## Al$_5$Co$_4$Ni in P4/mmm
r²SCAN results
remark: metallic, and in good metals electrons carry most of the heat
ratio of bulk to shear moduli (K/G): 1.51
P-wave velocity V$_P$: 7.37 km/s
transverse wave speed c$_T$: 4.37 km/s
v$_m$: 4.84 km/s
Θ$_D$: 639 K
κ$_{ph}$,min: 1.8 W/mK

## As$_2$Ba$_3$O$_5$Pa$_2$ in I4/mmm
r2SCAN+SOC results
spin splitting of the valence band: 0.00 meV
spin-splitting parameter α of the valence band: 0.00 eV Å
conduction-band spin splitting: 0.00 meV
coefficient α of the linear-in-k spin splitting in the conduction band: 0.00 eV Å

## Y3Pt2In3 in P-62m
r²SCAN results
formation energy per atom: -1.00 eV per atom

## Ag$_3$F$_7$Pt in Cm
r²SCAN results
volume: 14.5 Å³ per atom

## MnNbPt$_2$ in P4/mmm
r²SCAN results
optical absorption per unit volume of a small spherical particle in water between 400 and 700 nm: 8.4 μm²/μm³
optical absorption per unit volume of a small spherical particle in water between 700 and 1350 nm: 2.7 μm²/μm³

## Al$_{11}$CaRu in C2/m
r²SCAN results
B$_0$: 95 GPa

## ZnV2O4 in I41/a
r2SCAN+U results
max. atomic-sphere spin moment m$_s$: 1.50 μ_B
stabilization energy of the best altermagnetic state over the best competing magnetic state: -2.7 meV per magnetic atom
measured: ZnV2O4 (Fd-3m): ordered moment = 0.65 μB (for V, in the slightly tetragonal phase below 51 K, at 1.8 K, by neutron diffraction, on a powder)

## C$_{12}$H$_{26}$Cl$_4$N$_2$O$_2$Pt in P$\bar{1}$
r2SCAN+rVV10 results
binding energy per atom relative to free atoms (SOC included): 4.14 eV per atom

## CuGaIn in P4$_2$/mmc
r²SCAN results
unscreened plasma frequency: 8.40 eV
rms electron group velocity at E$_F$: 12.7 ×10⁵ m/s
bulk resistivity × electron mean free path: 9.18 ×10⁻¹⁶ Ω m²
smallest principal plasma frequency: 8.36 eV
max. plasma freq.: 8.42 eV
ρλ along the most favorable axis: 9.10 ×10⁻¹⁶ Ω m²

## Cr(NH$_3$)$_4$(OH)Cl$_2$·2H$_2$O in P$\bar{1}$
HSE results
max abs(m) in Cr atomic spheres: 2.48 μ_B

## C$_2$H$_8$N$_8$O$_6$ in P$\bar{1}$
r2SCAN+rVV10 results
Bader partial charge averaged over C sites: 1.00 e
Bader partial charge averaged over H sites: 0.54 e
Bader partial charge averaged over O sites: -0.63 e
Bader partial charge averaged over N sites: -0.32 e

## Bi$_2$LiO$_6$Pa in P2$_1$/c
r²SCAN results
n(Bi 6s) per atom summed over filled states: 1.7
occupied Bi 6s band center relative to the valence band maximum: -7.82 eV
n(Bi 6p) per atom summed over filled states: 1.4
occupied Bi 6p band center relative to the valence band maximum: -3.20 eV
n(Pa 6d) per atom summed over filled states: 1.6
occupied Pa 6d band center relative to the valence band maximum: -3.19 eV

## TaIr3In2 in P4/mmm
r²SCAN results
optical absorption per unit volume of a small spherical particle in water between 400 and 700 nm: 15 μm²/μm³
optical absorption per unit volume of a small spherical particle in water between 700 and 1350 nm: 5.3 μm²/μm³

## ordered ScMg$_{0.5}$Zn$_{2.5}$ in Amm2
r²SCAN results
ρ × λ (worst axis): 17.1 ×10⁻¹⁶ Ω m²

## CaSi$_3$ in I4/mmm
r²SCAN results
bare conduction-electron plasma energy E$_p$: 4.58 eV
smallest principal value of unscreened ħω_p: 2.94 eV
lowest-energy plasmon: 15.61 eV
localized surface plasmon resonance quality factor −ε$_1$/ε$_2$ at 633 nm: 0.16
α$_s$ (opaque sample): 37 %
T$_{vis}$ of a 10 nm film: 22 %

## AgAu$_3$Y$_2$ in P$\bar{3}$m1
r²SCAN results
bare conduction-electron plasma energy E$_p$: 4.14 eV
smallest principal value of unscreened ħω_p: 3.97 eV
lowest-energy plasmon: 11.84 eV
localized surface plasmon resonance quality factor −ε$_1$/ε$_2$ at 633 nm: 0.61
α$_s$ (opaque sample): 33 %
T$_{vis}$ of a 10 nm film: 41 %